Simulation summary

| compound | space group | case | functional | calculated band gap [eV] | experiment |
|---|---|---|---|---|---|
| SnGeS2Se2 | - | 2D sheet, -1% uniaxial strain along a shortest lattice vector | HSE06@PBE | 0.89 | - |
| GeSiO4 | #65 | -2.4% uniaxial strain along [001] | HSE06@PBE | 5.32 | - |
| TaNbS4 | P-6m2 | +2.4% biaxial strain in the (0001) plane | rev-vdW-DF2 | 0.00 | - |
| WMoS2Se2 | #187 | +1.5% uniaxial strain along [1-100] | LDA | 0.74 | WMoS2Se2 (alloy, P63/mmc): optical gap = 1.74 eV (nanostructure, UV-Vis absorbance) |
| NaCl-type silver iodide | - | +1.6% biaxial strain in the (001) plane | GGA-PBEsol | 0.28 | unstrained AgI (cubic): band gap = 2.8 eV |
| AgCuAu | #107 | on the lattice of AgCuIn | GGA-PBE | 0.00 | - |
| Sn3SSe5 | #156 | -4.5% uniaxial strain along [0001], other dimensions held | HSEsol | 0.78 | unstrained Sn3SSe5 (alloy, P-3m1): optical gap = 1.41 eV (300 K, piezoreflectance) |
| TiSSe | - | sheet, on the lattice of MoSSe | r²SCAN | 0.00 | - |